DFT results

At the HSE06@PBE level, CdZnTe2 (cadmium zinc telluride) (R3m) shows a calculated band-gap energy of 1.36 eV.

According to PBE+U, CaFe2TiO6 (calcium iron titanium oxide) (R3) (remark: doubtful) has a conduction-band effective mass of 8.42 m0.

At the PBE level, ZnHgS2 (zinc mercury sulfide) (P3m1) (cell parameters taken from CdHgS2) shows a lowest optical-branch frequency at the BZ center (negative for an imaginary mode) of 41.94 cm^-1.

According to PBEsol, Ru4Ge3C (R3) has an enthalpy of formation of 0.01 eV/atom.

According to HSE06, h-BN (uniaxial ε_[0001] = +3%, ε_⊥ = 0) has a calculated minimum direct energy gap of 4.997 eV. In the lab, BN (hexagonal (layered), P63/mmc) shows a smallest direct gap of 6.42 eV (film, 300 K, photocurrent excitation spectroscopy).

According to PBE, HgCd2Zn2S5 (mercury cadmium zinc sulfide) (R3m) (+3% equibiaxial strain in (0001)) has a conduction-band effective mass of 0.09 m0.

At the PBEsol level, BaCdF4 (R-3m) shows a Voigt–Reuss–Hill shear modulus of 12.83 GPa, a VRH Young's modulus of 36.51 GPa, a c11 of 86.88 GPa, a c12 of 77.40 GPa and a c13 of 66.41 GPa.

According to PBE, Ni2In-type Mn2Sn has an a of 4.495 Å, a D_calc of 7.928 g/cm3 and a smallest first-neighbour distance of manganese of 2.595 Å. When Mn2Sn (P63/mmc) is measured, a = 4.39, c = 5.46 Å (B8).